Calculated properties

RbB3O5 (I-4) | r2SCAN meta-GGA | volume 12.4 Å³ per atom; vs expt.: RbB3O5 (P212121): volume = 12.75 Å³/atom (diffraction)
HfOCl2 (Immm) | DD-r2SCANH with spin-orbit coupling | excess of the least direct gap over the band gap by DD-r2SCANH 0.11 eV
Li2PbSiO4 (Pmn21) | r2SCAN meta-GGA | magnetic moment 0.00 μB per atom
manganese cobalt boride (Mn2Co3B4) (Immm) | a learned potential, at 300 K with vibrations, on a structure that the potential relaxed and DFT didn't | volume at 300 K with vibrations by a learned potential 8.87 Å³ per atom
lutetium boride (LuB6) (Pm-3m) | r2SCAN meta-GGA | ratio of the second-greatest to the greatest of the three principal plasma energies 1
NaO2H (P21) | HSE06 hybrid DFT | volume 10.1 Å³ per atom
Ru-Rh-Be compound RuRh2Be (P4/mmm) | r2SCAN meta-GGA | magnetic moment 0.00 μB per atom
YRe2GeC (Cmcm) | r2SCAN meta-GGA | density 11.31 g/cm³ | cohesive energy 6.50 eV/atom | states at Fermi level 0.493 per eV per atom
BaIr2BP (I4mm) | anisotropic Eliashberg theory in r2SCAN | superconducting temperature by anisotropic Eliashberg theory in r2SCAN 0.0 K
thallium iodide (TlI5) (Immm) | r2SCAN+rVV10 | formation energy -0.18 eV per atom
barium oxide (BaO) (P4/nmm) | r2SCAN meta-GGA | electronic permittivity 4.30 | lowest optical vibration at Γ 116 cm⁻¹ | highest vibration at Γ, with the longitudinal shift 455 cm⁻¹; vs expt.: BaO (Fm-3m): electronic permittivity = 3.9 (square of refractive index)
rhenium aluminum silicide (ReAlSi) (Ibam) | r2SCAN+rVV10 | density-of-states mass of the electrons 1.35 mₑ | electron mass in the lightest direction 0.33 mₑ | electron mass in the heaviest direction 0.86 mₑ | electrons' distance to the next band at their edge 1.48 eV | density-of-states mass of the holes 0.66 mₑ | hole mass in the lightest direction 0.20 mₑ
strontium calcium zirconium oxide (SrCaZr2O6) (R3), window: 120 400 | DFT (PBEsol) | scattering efficiency of the strongest Raman line between 120 and 400 cm⁻¹ 64.0 10⁻⁹ per cm and steradian | scattering efficiency of all the Raman lines between 120 and 400 cm⁻¹, longitudinal ones aside 300.3 10⁻⁹ per cm and steradian | share of the strongest Raman line between 120 and 400 cm⁻¹ in the spectrum's area 12 % | highest vibration at Γ, without the longitudinal shift 774 cm⁻¹
Li3PdH4 (P-6m2) | r2SCAN meta-GGA | volume 8.5 Å³ per atom
tungsten rhenium telluride (WReTe2) (Pm) | a sum over the Fermi surface (r2SCAN on LDA's structure, without spin-orbit coupling) | spin polarisation of the current, negative for the minority spin 0.0 %
sodium palladium hydride (NaPd3H4) (Cmmm) | r2SCAN meta-GGA | volume 9.2 Å³ per atom